First-principles data

DFT-PBEsol run on rutile titanium dioxide [P42/mnm, no. 136] finished: volume = 10 Å³ per atom; vs observed: volume = 10.41 Å³/atom (diffraction)
PET-MAD-S 1.6 (machine-learned potential) run on hexagonal TaMo3As4 [P-6m2, no. 187] finished: lowest optical phonon at the zone centre (negative if imaginary) = 94.86 cm⁻¹
DFT-PBEsol run on CuPt-ordered InGaSb2 [R3m] finished: lowest optical phonon at the zone centre (negative if imaginary) = 34.95 cm⁻¹
DFT-PBE run on NiPd [R-3m], on the lattice of NiFe finished: density of states within about 0.2 eV of the Fermi level = 1.440 states/eV per atom, mean Fermi velocity = 3.301 10⁵ m/s, spin polarisation near the Fermi level = -69.45 %, largest spin moment on one atom = 0.733 μB
DFT-PBEsol run on rutile germanium dioxide [P42/mnm, no. 136] finished: lattice constant a = 4.428 Å, lattice constant c = 2.884 Å, density = 6.144 g/cm³, mean distance to the nearest neighbour = 1.884 Å; vs observed: a = 4.4, c = 2.9 Å (tetragonal), density = 6.28 g/cm³ (argutite, from X-ray cell)
DFT-PBE run on HfZrO4 [C2/m] finished: formation energy = -3.5 eV per atom
DFT-PBEsol run on tetragonal niobium tetratelluride [P4/mcc, no. 124] finished: lattice constant a = 6.497 Å, lattice constant c = 6.770 Å, density = 7.012 g/cm³, mean distance to the nearest neighbour = 2.867 Å; vs observed: a = 6.499, c = 6.837 Å (subcell of superstructure)
DFT-r2SCAN run on orthorhombic YSc2In2N5 [Imm2, no. 44], -2% biaxial strain in the (001) plane finished: volume = 12 Å³ per atom
DFT (LDA) run on tetragonal NaLiSe [P4/nmm, no. 129] finished: volume = 21 Å³ per atom
DFT-PBE run on rhombohedral magnesium metasilicate [R3c, no. 161] finished: elastic constant C13 = 98.87 GPa, elastic constant C33 = 359.8 GPa, elastic constant C44 = 126.0 GPa, Poisson's ratio (Hill average) = 0.235, longitudinal speed of sound in a polycrystal = 10.14 km/s, transverse speed of sound in a polycrystal = 5.968 km/s; vs observed: MgSiO3 (bridgmanite, Pnma): transverse speed of sound = 6.69 km/s; MgSiO3 (orthorhombic): Poisson's ratio = 0.216 (single crystal, 298 K, Hill average from single-crystal elastic constants, Brillouin scattering); MgSiO3 (perovskite, Pnma): longitudinal speed of sound = 10.94 km/s (298 K, isotropic average)
r2SCAN+rVV10 run on triclinic TaVMoO8 [P1, no. 1], P1 order with 80% unlike pairs finished: formation energy = -2.5 eV per atom
vdW-DF run on hexagonal RbAu4In6 [P-6m2, no. 187] (remark: doubtful: it includes the strain energy of another functional's geometry) finished: formation energy = -0.2 eV per atom
DFT (LDA) run on CoAuAl3 [P3m1], -2% uniaxial strain along [0001] finished: volume = 15 Å³ per atom
MACE-MPA-0 (machine-learned potential) run on monoclinic Cd4HfSnO8 [P2/m, no. 10] (remark: without LO-TO splitting) finished: highest zone-center phonon = 618 cm⁻¹
DFT-PBEsol run on orthorhombic dicobalt silicide finished: density = 7.885 g/cm³, mean distance to the nearest neighbour = 2.281 Å, lattice constant a = 4.804 Å, lattice constant b = 3.671 Å, lattice constant c = 6.971 Å, mean distance from the Co site to its 13 nearest neighbours = 2.488 Å; vs observed: density = 7.28 g/cm³ (273 K), a = 4.918, b = 3.738, c = 7.109 Å (diffraction, on the paper's own axes)
DFT-r2SCAN run on rhombohedral CoNi3Ge4 [R3, no. 146] (remark: doubtful: it includes the strain energy of another functional's geometry) finished: formation energy = -0.1 eV per atom
DFT-PBEsol run on triclinic potassium tetrasilicate [P-1, no. 2], -0.8% uniaxial strain along [100] finished: energy relative to the unstrained cell = 0.294 meV/atom, uniaxial stress, positive in tension = -0.469 GPa
revPBE run on pyrochlore lanthanum dititanate, +3% uniaxial strain along [110] finished: computed band gap = 2.7 eV; vs observed: unstrained La2Ti2O7 (P21): optical gap = 4.0 eV
DFT-PBEsol run on rhombohedral Sb2MnFeO6 [R3, no. 146], +3% uniaxial strain along [0001] finished: lattice constant a = 5.517 Å, lattice constant c = 14.05 Å, density = 6.056 g/cm³, mean distance to the nearest neighbour = 1.949 Å, shortest distance from Mn to its first shell of neighbours = 1.903 Å, longest distance from Mn to its first shell of neighbours = 2.032 Å
DFT (LDA) run on InGaTe2 [R-3m] finished: volume = 26 Å³ per atom
DFT-PBEsol run on hcp silver, +1.5% biaxial strain in the (0001) plane finished: volume = 17 Å³ per atom; vs observed: unstrained Ag (P63/mmc): volume = 17.81 Å³/atom (diffraction)
PET-OMat-S (machine-learned potential) run on Fe2PtNi [P3m1] finished: volume = 13 Å³ per atom
SevenNet-0 (machine-learned potential) run on rhombohedral Nb3Ru8Al [R3m, no. 160] (remark: without LO-TO splitting) finished: highest zone-center phonon = 352 cm⁻¹
PET-OMat-S (machine-learned potential) run on rhombohedral TiWMoC2 [R3m, no. 160] finished: elastic constant C44 = 111.8 GPa, Poisson's ratio (Hill average) = 0.283, longitudinal speed of sound in a polycrystal = 6.275 km/s, transverse speed of sound in a polycrystal = 3.450 km/s, elastic Debye temperature = 502.4 K
DFT-PBE run on ThCr2Si2-type LaIr2Si2 finished: volume = 18 Å³ per atom; vs observed: volume = 17.18 Å³/atom (diffraction)
DFT-PBEsol run on rhombohedral PtCo3SnS2 [R-3m, no. 166] finished: largest spin moment on one atom = 0.781 μB
DFT-PBE run on orthorhombic InAlAsBi [Pmm2, no. 25] (remark: without LO-TO splitting) finished: highest zone-center phonon = 299 cm⁻¹
rev-vdW-DF2 run on monoclinic ordered W0.25Mo0.75O3 [Pm, no. 6], +2% biaxial strain in the (001) plane, other dimensions held finished: mean distance to the nearest neighbour = 1.783 Å, shortest distance from Mo to its first shell of neighbours = 1.681 Å, longest distance from Mo to its first shell of neighbours = 2.209 Å
DFT-PBEsol run on PtPdSi [P63/mmc] finished: density of states within about 0.2 eV of the Fermi level = 0.483 states/eV per atom
DFT-PBEsol run on hexagonal KYAg10 [P6/mmm, no. 191], -0.8% uniaxial strain along [1-100] finished: volume = 20 Å³ per atom
PET-OMat-S (machine-learned potential) run on orthorhombic Mo5Ag2 [Fmmm, no. 69], -1.5% biaxial strain in the (001) plane finished: volume = 16 Å³ per atom
DFT-PBEsol run on tetragonal yttrium oxychloride, -1.5% biaxial strain in the (001) plane finished: volume = 16 Å³ per atom; vs observed: unstrained YOCl (P4/nmm): volume = 16.75 Å³/atom (diffraction)